DFT results

MgCd4S2Se3 (space group R3m, No. 160) was studied in r2SCAN meta-GGA (remark: without LO-TO splitting), where its top zone-centre optical mode equals 322 1/cm.
TiAl2 (space group Cmmm) (-3% biaxial strain in the (100) plane) was studied in PBEsol+DMFT, where its calculated Eg equals 0.0 eV.
Within r2SCAN meta-GGA, Ta2FeCoPd4 (space group Cmmm, No. 65) is found to have a net magnetization of 0.5 μB/atom.
Within AM05, Ti3B4 (space group Immm, No. 71) is found to have a volume of 9 Å³/atom.
Ra2ZrSnO6 (space group Fm-3m) (+1% biaxial strain in the (001) plane) was studied in r2SCAN meta-GGA (remark: without LO-TO splitting), where its top zone-centre optical mode equals 720 1/cm.
hexagonal CsVCl3 was studied in DFT-LDA (remark: not the ground state), where its volume equals 24 Å³/atom. In the lab, CsVCl3 (P63/mmc) shows a volume of 26.79 Å³/atom (diffraction).
Within r2SCAN meta-GGA, 4H-SiC (space group P63mc) (at 2.5 GPa) (remark: without LO-TO splitting) is found to have a top zone-centre optical mode of 939 1/cm. Experimentally, SiC (3C (zinc blende), F-43m) at ambient pressure has a highest zone-centre phonon of 797.5 cm⁻¹ (292 K, FTIR reflectance).
CoPt3O6 (space group Cmmm) (at 4 GPa) was studied in r2SCAN meta-GGA (remark: not the ground state), where its max. atomic spin moment ms equals 2.659 μB.